DFT results

We ran DFT-PBEsol on the (0001) surface of rhombohedral gallium arsenide (GaAs) (R-3m) (6.7 Å thick) and found that its valence band maximum below the vacuum level is 4.50 eV. Experiment gives GaAs (F-43m) an ionisation energy of 5.47 eV (vacuum-cleaved surface).

When a Cl_{O} center (next to 4 Be) in orthorhombic Be3 Cu1 O4 (Amm2) (1-in-16 replacement) is calculated with DFT-PBE, the substitution energy E_sub is 1.81 eV.

We ran DFT-PBE on the (11-20) surface of rhombohedral Ba1 Hg1 O2 (R-3m) (4.2 Å thick) and found that its average nearest-neighbor distance is 2.106 Å, its film thickness (nucleus to nucleus) is 1.886 Å and its minimum distance between any two atoms is 1.965 Å.

When Pt substituting for Cu in Co2NiCu (Pmm2) (25% Pt) is calculated with DFT-PBEsol, the average DOS within approximately ±0.4 eV of the Fermi level is 1.066 states/eV per atom, the electron spin polarization in an energy window around EF is -68.90 %, the total magnetization of the cell is 16.44 Bohr magnetons and the largest atomic spin magnetic moment is 1.775 Bohr magnetons.

We ran DFT-PBE on a neutral In_{i} center in rhombohedral Al1 In1 O3 (R3m) (calculated in a cell of 35 atoms) (remark: doubtful: the moment doesn't fit the electron count, so bands are partly filled on this k-mesh) and found that its total magnetization of the cell is 0.855 Bohr magnetons and its largest atomic spin magnetic moment is 0.051 Bohr magnetons.

We ran PET-OMat-S (machine-learned potential) on tetragonal Ag2 Al1 Cu1 (I-4m2) and found that its minimum optical phonon frequency ω_min at the Γ point (imaginary modes negative) is 102.3 cm^-1.

When monoclinic Hf1 In6 Mg1 O12 (C2) is calculated with MACE-MPA-0+D3(BJ) (machine-learned potential), the formation enthalpy is -2.00 eV atom⁻¹.

When a neutral F_{i} center in hexagonal Cl6 Cs1 Ni2 Rb1 (P-6m2) (calculated in a cell of 30 atoms) is calculated with DFT-PBE, the calculated largest gap near EF is 0.555 eV and the calculated occupied-unoccupied gap is 0.073 eV.

When a neutral V_{In} center in rhombohedral ordered Sc0.5In0.5N (R-3m) (28-atom supercell, referenced to the pure elements) is calculated with MACE-MPA-0 (machine-learned potential), the defect formation energy is 0.91 eV.

We ran optB88-vdW on a neutral V_{Sb} center (site 1 of 2) in trigonal As1 Ga3 Sb2 (P3m1) (calculated in a cell of 24 atoms) (remark: doubtful) and found that its average DOS within approximately ±0.4 eV of the Fermi level is 0.168 states/eV per atom.

We ran HSE06@PBE on cubic ordered Na0.75Li0.25I (P-43m) and found that its calculated largest gap near EF is 4.814 eV and its calculated occupied-unoccupied gap is 4.814 eV.

When the (100) surface of monoclinic Ag2 Al1 As2 Ga1 I2 (C2) (6.1 Å thick) is calculated with DFT-r2SCAN, the valence band maximum below the vacuum level is 4.95 eV.

When an ultrathin sheet of Mn1 P1 Te3 is calculated with DFT-PBEsol, the electron work function is 4.39 eV.

We ran PBE+D3(BJ) on an As_{S} center (site 2 of 3) in trigonal ordered GaSe0.25S0.75 (P3m1) (1-in-12 replacement) and found that its cell parameter a is 3.684 Å, its unit-cell parameter c is 15.35 Å, its avg. dopant–NN distance (3 neighbors) is 2.408 Å and its relative variation of the volume per atom is 0.270 %.

We ran DFT-PBEsol on tetragonal Al4 Cu1 Ru1 (P4/mmm) and found that its average DOS within approximately ±0.4 eV of the Fermi level is 0.378 states/eV per atom.

We ran DFT-PBE on tetragonal ordered Al0.5Ga0.5As (P4/mmm) and found that its cell parameter a is 3.793 Å and its unit-cell parameter c is 5.334 Å.

When Al6As3SbP2 (Cm) is calculated with B3LYP (remark: doubtful: it includes the strain energy of another functional's geometry), the energy of mixing ΔE_mix (reference states: Al2AsSb and Al2AsP, both in space group R3m) is 4.144 meV/atom.

When tetragonal Br6 Rb2 Se1 (I4/mmm) is calculated with DFT-PBE, the cell parameter a is 7.681 Å, the unit-cell parameter c is 10.84 Å, the ρ_calc is 3.786 g/cc, the average nearest-neighbor distance is 2.880 Å and the average bond length from Rb to its 12 closest atoms is 3.840 Å.

When tetragonal Al4 Co1 Ni1 (I422) is calculated with EAM (force field) (remark: doubtful: it relaxed to a cell whose proportions differ from the given one's by over 8%), the volume per atom is 15.6 Å^3/atom.

When an ultrathin sheet of monoclinic ordered GaSe0.5S0.5 (C2/m) (N = 2 layers) is calculated with DFT (LDA), the cleavage energy Ecl is 0.21 J m-2.

We ran DFT-r2SCAN on a neutral V_{N} center (site 2 of 2) in β-silicon nitride (42-atom host supercell, N-rich regime) and found that its defect formation energy is 6.27 eV.

We ran DFT-r2SCAN on a C_{N} center (next to 2 Si) in rhombohedral Hf3 N8 Si3 (R3) (1-in-16 replacement) and found that its total magnetization of the cell is 1 Bohr magnetons and its largest atomic spin magnetic moment is 0.369 Bohr magnetons.

We ran vdW-DF-C09 on monoclinic ordered W0.5Mo0.5O3 (Pm) and found that its volume per atom is 12.3 Å^3/atom.

We ran DFT-PBEsol on the (010) surface of orthorhombic Co1 Fe3 Ni1 Pd1 (Amm2) (5.3 Å thick) and found that its net magnetic moment μ is 1.87 μ_B/atom.

We ran revPBE on a Co_{Mn} center in monoclinic lithium manganese(III) oxide (LiMnO2) (P2/c) (1-in-8 replacement) and found that its total magnetization of the cell is 2 Bohr magnetons and its largest atomic spin magnetic moment is 3.343 Bohr magnetons.

When an ultrathin sheet of Br5 Cd1 Cl1 Ti1 is calculated with PET-OMat-S (machine-learned potential), the formation enthalpy is -1.26 eV atom⁻¹.

When the (100) surface of TiSiO4 (Cmmm) (6.3 Å film) is calculated with DFT (LDA), the calculated E_gap is 3.20 eV.

When the (110) surface of cubic gallium antimonide (17.6 Å thick) is calculated with DFT-PBEsol, the calculated E_gap is 0.33 eV. As measured, bulk GaSb (zincblende, F-43m) has a band gap of 0.75 eV (300 K).

When the (010) surface of FeNiB (Ima2) (5.0 Å film) is calculated with DFT-PBEsol, the net magnetic moment μ is 0.82 μ_B/atom.

When vacancy-ordered double perovskite Rb2SnCl6 (Fm-3m) is calculated with DFT-r2SCAN, the volume per atom is 29.3 Å^3/atom. Experimentally, it has a volume of 28.94 Å³/atom (diffraction).

We ran revPBE on the (110) surface of tetragonal Au1 Ni2 Ti1 Zn2 (P4mm) (6.3 Å thick) and found that its surface formation energy is 1.58 J m-2.

When an Ag_{Fe} center in CdI2-type iron(II) iodide (doped with 25% silver) is calculated with DFT-PBE, the average DOS within approximately ±0.4 eV of the Fermi level is 0.914 states/eV per atom, the electron spin polarization in an energy window around EF is -62.61 %, the total magnetization of the cell is 12.89 Bohr magnetons and the largest atomic spin magnetic moment is 3.388 Bohr magnetons.